DFT results

crystal, space group, functional, result, observed
I-Cu2WS4, I-42m, HSE06, calculated least direct gap 2.69 eV; calculated band gap with spin-orbit coupling 2.32 eV; calculated least direct gap with spin-orbit coupling 2.66 eV, "optical gap = 2.1 eV (roughly, at an unstated temperature, by diffuse reflectance, on a powder)"
Ag1 Cu1 Hg1 S4 Si1, "I-4, no. 82", HSE06, calculated least direct gap 1.46 eV; calculated band gap with spin-orbit coupling 1.45 eV; calculated least direct gap with spin-orbit coupling 1.45 eV, -
Cs2 H1 O4 V1, "Cmc2_1, no. 36", HSE06, calculated least direct gap 5.23 eV; calculated band gap with spin-orbit coupling 5.22 eV, -
C10H8Hg2N6S4, C2/c, r²SCAN+rVV10, calculated least direct gap 3.04 eV; calculated band gap with spin-orbit coupling 3.04 eV, -
KMnHP3O10, P-1, HSE06, calculated least direct gap 3.15 eV, -
Sr4CoTaO8, Cmmm, HSE06, calculated least direct gap 3.80 eV; calculated band gap with spin-orbit coupling 3.79 eV, -
Cu1 O4 P1, "P2_1/c, no. 14", r²SCAN, calculated least direct gap 0.60 eV, -
Bi2 Cu2 O4 Se2 Zr1, "I4/mmm, no. 139", r²SCAN, calculated least direct gap 0.88 eV; calculated band gap with spin-orbit coupling 0.34 eV, -
Cl2 F1 Rb1 Sn1, "P2_1/m, no. 11", HSE06, calculated least direct gap 4.26 eV; calculated band gap with spin-orbit coupling 3.92 eV; calculated least direct gap with spin-orbit coupling 4.23 eV, -
Se2 Te1, "P1, no. 1", HSE06, calculated least direct gap 1.14 eV; calculated band gap with spin-orbit coupling 0.98 eV; calculated least direct gap with spin-orbit coupling 1.00 eV, -
Br6 Cr1 Na2 Tl1, "R3, no. 146", HSE06, calculated least direct gap 2.55 eV; calculated band gap with spin-orbit coupling 2.37 eV, -
Ag1 Co1 H6 Li2, "P-3m1, no. 164", HSE06, calculated least direct gap 3.22 eV; calculated band gap with spin-orbit coupling 2.38 eV, -
Be2 H8 La1 Li1, "P-3, no. 147", HSE06, calculated least direct gap 4.36 eV; calculated band gap with spin-orbit coupling 4.23 eV, -
Cs6 Pt1 Sb2, "R-3m, no. 166", HSE06, calculated least direct gap 0.58 eV; calculated band gap with spin-orbit coupling 0.18 eV; calculated least direct gap with spin-orbit coupling 0.37 eV, -
C5H6MnN2O6, "P2_1/c, no. 14", HSE06, calculated least direct gap 4.02 eV, -
Ra2Pb3O8, C2/m, HSE06, calculated least direct gap 2.53 eV; calculated band gap with spin-orbit coupling 2.21 eV; calculated least direct gap with spin-orbit coupling 2.45 eV, -
La2 Li3 Pu1 Se6, "C2/m, no. 12", HSE06, calculated least direct gap 2.45 eV, -
LiGaCr4S8, F-43m, HSE06, calculated least direct gap 2.13 eV, -
KTl2Zn2F7, I4/mmm, HSE06, calculated least direct gap 5.10 eV; calculated band gap with spin-orbit coupling 4.89 eV; calculated least direct gap with spin-orbit coupling 4.89 eV, -
CaMnInCl5, C2/c, HSE06, calculated least direct gap 4.49 eV, -
hedyphane (Ca2Pb3(AsO4)3Cl), -, HSE06, calculated least direct gap 4.87 eV; calculated band gap with spin-orbit coupling 4.28 eV; calculated least direct gap with spin-orbit coupling 4.40 eV, -
Mg1 Pa1 S5 Sr2, "Cmc2_1, no. 36", r²SCAN, calculated least direct gap 0.58 eV; calculated band gap with spin-orbit coupling 0.42 eV, -
Cr2 Fe3 O24 P6 V1, "P1, no. 1", HSE06, calculated least direct gap 2.45 eV, -
Ba12 Ga1 S20 Si3, "Pm, no. 6", HSE06, calculated least direct gap 0.88 eV, -